Formula  Space group  Case  experiment  Method  Remark  Result
PbTe  P63/mmc  -  PbTe (Fm-3m): refractive index 5.7 (infrared)  DFT-PBEsol  -  reflectivity at 589 nm 62.92 %; index of refraction at 589 nm 4.921; 589 nm extinction coefficient 4.246; index of refraction at 193 nm 0.535; 193 nm extinction coefficient 1.927
BaSrSc4O8  P-31m  -  -  rigid-ion Morse (force field)  -  arithmetic mean of the Voigt and Reuss shear moduli 18.06 GPa; Young's modulus E in the Hill approximation 50.21 GPa; elastic tensor component C11 118.7 GPa; elastic tensor component C12 97.84 GPa; elastic tensor component C13 44.70 GPa; elastic tensor component C33 96.14 GPa
Na3YCl6  R-3  -  -  DFT-PBEsol  -  elastic tensor component C33 37.71 GPa; elastic tensor component C44 11.97 GPa; polycrystalline Poisson's ratio ν (Hill average) 0.313; longitudinal sound velocity vl (polycrystalline) 3.850 km/s; transverse acoustic velocity vT in polycrystalline form 2.008 km/s; Debye temperature from elastic constants 225.3 K
YTi2N3  I4/mmm  biaxially strained by +2% in the (001) plane  -  DFT-r2SCAN  -  unit cell dimension a 3.256 angstrom; lattice constant c 13.18 angstrom; mass density 5.387 g cm⁻³; ⟨dNN⟩ 2.088 angstrom; shortest Y nearest-neighbour distance 2.302 angstrom; longest center-to-vertex distance in the Y coordination polyhedron 2.332 angstrom
Pt2NiTi3  R3m  -  -  optB86b-vdW  -  DOS near EF (about ±0.2 eV) 1.097 states/eV per atom
RbZn2Cl5  C2  -  -  r2SCAN+D3(BJ)  doubtful: it includes the strain energy of another functional's geometry  E_form -1.64 eV atom⁻¹
Pb3S2Te  P-3m1  P-3m1 atomic arrangement with 33% mixed pairs  -  B1WC  -  calculated band-gap energy 1.06 eV
Zr2TiVS8  P-3m1  P = 1 GPa  -  HSE06+D3(BJ)  -  highest spin moment of any atom 1.243 μ_B
Mn2GeCl6  C2/m  -  -  DFT (LDA)  -  highest spin moment of any atom 4.338 μ_B
Cu3N  Pm-3m  -  Cu3N (Pm-3m): smallest direct gap 1.77 eV (direct Tauc gap, N-rich film sputtered in N2+Ar at 3.5 Pa, surface oxidised, transmission)  r2SCAN-L  -  calculated lowest direct bandgap 0.852 eV
TiCoGe  P-62m  -  -  DFT-PBEsol  doubtful: two programs disagree under PBEsol  589 nm extinction coefficient 3.389
Co2BiAsS2  P21  -  -  DFT-PBEsol  -  volume 15.5 Å³ per atom
AgC6F5  Cmcm  -  volume 13.15 Å³/atom (173 K, diffraction)  rev-vdW-DF2  -  volume 12.9 Å³ per atom
TaRh2  I41/amd  -  -  PET-OMat-S (machine-learned potential)  -  volume 15.2 Å³ per atom
C14H8Hg2I4S6  P-1  +0.75% biaxial strain in the (001) plane  -  r2SCAN+D3(BJ)  doubtful  direction-averaged hole mass mh (harmonic mean) 2.073 m_e
Cd3Zn2Te5  Cm  biaxially strained by -0.8% in the (100) plane  -  DFT-r2SCAN  -  longest center-to-vertex distance in the Zn coordination polyhedron 2.676 angstrom; perpendicular strain ε⊥ along the (100) normal 0.738 %
NaCdI3  R-3  biaxially strained by +1% in the (0001) plane  -  DFT-HSE06  -  unit cell dimension a 7.791 angstrom; lattice constant c 21.45 angstrom; mass density 4.561 g cm⁻³; ⟨dNN⟩ 3.033 angstrom; shortest Cd nearest-neighbour distance 2.996 angstrom; longest center-to-vertex distance in the Cd coordination polyhedron 3.048 angstrom
HfTi3Ge2  P-3m1  -  -  DFT-PBEsol  -  E_form -0.55 eV atom⁻¹
CrHfF6  I4/mmm  ferromagnetic (101) planes stacked antiferromagnetically  -  HSEsol  doubtful: it includes the strain energy of another functional's geometry  energy relative to the FM-initialized state -2.65 meV per Cr atom
Pb4Cu4TeSSe4  P-1  -  -  MACE-MPA-0 (machine-learned potential)  -  volume 24.5 Å³ per atom
Hf2ZrGe2  P4/mbm  -  -  DFT-PBEsol  -  calculated band-gap energy 0.00 eV
HfNbSnS6  P312  -  -  rev-vdW-DF2  -  volume 21.8 Å³ per atom
KLiCdS2  C2/m  -  -  DFT-HSE06  -  E_form -1.16 eV atom⁻¹
Zr4Ir2Co  R-3m  -  -  optPBE-vdW  -  DOS near EF (about ±0.2 eV) 0.723 states/eV per atom; spin polarization around the Fermi energy 22.76 %; highest spin moment of any atom 0.986 μ_B
NpGa2  Fd-3m  -  -  MACE-MPA-0 (machine-learned potential)  -  bulk modulus B 92 GPa
Mg2InAl2  P2/m  -  -  DFT-PBEsol  -  volume 20.1 Å³ per atom
C10H10Cl2HgN6O2  P-1  P = 4.5 GPa  C10H10Cl2HgN6O2 (P-1) at ambient pressure: volume 11.54 Å³/atom (298 K, diffraction)  HSE06+D3(BJ)  -  volume 9.3 Å³ per atom
BaNi4O7  P63/m  -  -  DFT-r2SCAN  -  volume 12.1 Å³ per atom
ReCo2Si  Fm-3m  keeping the MnCo2Si lattice  -  PBEsol+SOC  -  calculated band-gap energy 0.00 eV
metacinnabar (HgS)  -  -  -  vdW-DF3-opt2  doubtful: it includes the strain energy of another functional's geometry  energy relative to the R3m phase -3.47 meV per atom
Cr3Ge  Fm-3m  -  -  DFT-r2SCAN  -  DOS near EF (about ±0.2 eV) 0.649 states/eV per atom; mean magnitude of the group velocity on the Fermi surface 2.381 10⁵ m/s; spin polarization around the Fermi energy -90.65 %; highest spin moment of any atom 3.009 μ_B
Co4SiGe  Pmn21  -  -  DFT-PBEsol  -  longitudinal sound velocity vl (polycrystalline) 6.555 km/s; transverse acoustic velocity vT in polycrystalline form 3.485 km/s; Debye temperature from elastic constants 526.7 K